| Compound | Space group | Case | Functional | Remark | Result | measured |
|---|---|---|---|---|---|---|
| InAlO3 (indium aluminum oxide) | - | two-dimensional structure | PBE+D3(BJ) | - | calculated bandgap energy 0.76 eV | - |
| Cs2Ca2Br3Cl3 | P-3m1 | 2/2 superlattice | PBE0@PBE | - | calculated bandgap energy 6.34 eV | - |
| GaSe (gallium selenide) | - | two-dimensional structure | HSE06@PBE | - | electron affinity χ 3.45 eV | - |
| Sb2SeTe2 | - | two-dimensional structure, bilayer, parallel stacking, Te over Te | PBEsol+D3(BJ) | doubtful | E_vac − E_VBM 5.16 eV | - |
| WO2 (tungsten oxide) | - | two-dimensional structure, bilayer, 180° twist, O above a hollow site | rev-vdW-DF2 | - | calculated lowest direct bandgap 1.679 eV | - |
| Hf3Zr3AlSn | R3 | 1 + 1 superlattice | PET-OMat-S (machine-learned potential) | - | Hill-averaged shear modulus GH 44.73 GPa; Hill Young's modulus EH 116.5 GPa; frequency of the highest optical mode at Γ in the computed cell 226.9 cm⁻¹; Poisson's ratio (Voigt–Reuss–Hill average) 0.302; longitudinal sound velocity vl (polycrystalline) 4.139 km s⁻¹; transverse sound velocity vt of the polycrystalline aggregate 2.203 km s⁻¹ | - |
| In2BiSbS4 | C2/m | - | PBEsol | - | average volume per atom 24.1 Å³/atom | - |
| CdBr2 (cadmium bromide) | - | two-dimensional structure, parallel bilayer, Br-on-Cd stacking | PBE+D3(BJ) | - | binding energy per unit area between the two layers 0.193 J m⁻² | - |
| PdPtAs4 | C2 | 2 + 2 superlattice | PBE | doubtful: the k-points may have missed a band edge, or a crossing of bands | calculated bandgap energy 0.55 eV | - |
| GeSnO4 | P21/m | - | MACE-MPA-0 (machine-learned potential) | doubtful | formation energy from the elements -1.71 eV atom⁻¹ | - |
| TaNbCN | Pmm2 | 1/1 superlattice | PBE | - | ρ 11.07 g/cm^3; mean nearest-neighbour distance 2.248 Å; a-axis length 2.873 Å; lattice constant b 3.013 Å; c-axis lattice parameter 5.193 Å; average distance from Nb to its 6 nearest neighbors 2.255 Å | - |
| InGaPAs | Pmm2 | 1 + 1 superlattice | BLYP | - | Debye temperature (elastic) 296.1 K | - |
| HfZrSO | P-6m2 | 2 + 2 superlattice | PW91 | - | D(E) averaged from about 0.4 eV below to about 0.4 eV above EF 0.146 states/eV per atom | - |
| ScInGaAlO6 | R3 | 2 + 2 superlattice | vdW-DF-cx | - | calculated bandgap energy 3.06 eV | - |
| MgCd3Se2S2 | P-42m | 2 + 2 superlattice | MACE-MPA-0 (machine-learned potential) | - | formation energy from the elements -0.81 eV atom⁻¹ | - |
| Y2Te2Se | - | two-dimensional structure, parallel bilayer, Te-on-Y stacking | r2SCAN+D3(BJ)-ATM | - | E_vac − E_VBM 6.14 eV | - |
| Mg2TeSe | P4/nmm | 2 + 2 superlattice | PBE | - | CBM effective mass 0.25 m_0 | - |
| Ba2Cd2BiAsF2 | P21/m | 2/2 superlattice | HSE06+D3(BJ)-ATM | - | calculated bandgap energy 1.02 eV | - |
| FeCoSb2PS | Pm | 1/1 superlattice | LDA | - | formation energy from the elements -0.35 eV atom⁻¹ | - |
| MnBi2Te4 | - | sheet, two layers, parallel, Te over a deeper Te | PBE+rVV10L+U | - | magnetization M 0.71 μ_B/atom | - |
| SrMg2N2 | P-3m1 | - | GLLB-SC | - | hole effective mass mh* harmonically averaged over directions 0.611 m_0 | - |
| InTe (indium telluride) | - | two-dimensional structure, parallel bilayer, Te-on-In stacking | LDA | doubtful | electron affinity χ 4.23 eV | - |
| W2ReMoSe8 (tungsten rhenium molybdenum selenide) | P-6m2 | 1/1 superlattice | PBE | - | magnetization M 0.03 μ_B/atom | - |
| InS (indium sulfide) | - | two-dimensional structure, untwisted bilayer, S facing a hollow of the other layer | PBE+D3(BJ) | - | a-axis length 3.874 Å; mean nearest-neighbour distance 2.534 Å; vertical height h between the lowest and highest atoms 13.25 Å; distance between the centres of the two layers 8.066 Å | - |
| WMoSe2S2 | P3m1 | 4/4 superlattice | LDA | - | average volume per atom 18.1 Å³/atom | - |
| HfSTe | - | sheet, two layers, parallel, S over a hollow | PBE+D3(BJ) | - | a-axis length 3.668 Å; mean nearest-neighbour distance 2.666 Å; vertical height h between the lowest and highest atoms 9.971 Å; distance between the centres of the two layers 6.565 Å | - |
| intermetallic Co2Ni2CuPd | P3m1 | 1/1 superlattice | r2SCAN | - | D(E) averaged from about 0.4 eV below to about 0.4 eV above EF 0.979 states/eV per atom; spin polarization around the Fermi energy -68.73 %; highest spin moment of any atom 2.061 μ_B | - |
| CsNaAu2 | P4/mmm | - | PBE | - | formation energy from the elements -0.25 eV atom⁻¹ | - |
| H2CaCdO2Cl2 | P3m1 | 2/2 superlattice | PBE | doubtful | hole effective mass mh* harmonically averaged over directions 2.147 m_0 | - |
| VTeSe | - | two-dimensional structure | vdW-DF | doubtful | E_vac − E_VBM 4.92 eV | - |
| MnP-type NiGe | - | - | PBE | - | D(E) averaged from about 0.4 eV below to about 0.4 eV above EF 0.335 states/eV per atom | - |
| ZrN | P63/mmc | - | PBE | - | average volume per atom 12.1 Å³/atom | ZrN (Fm-3m): volume 11.99 Å³/atom (diffraction) |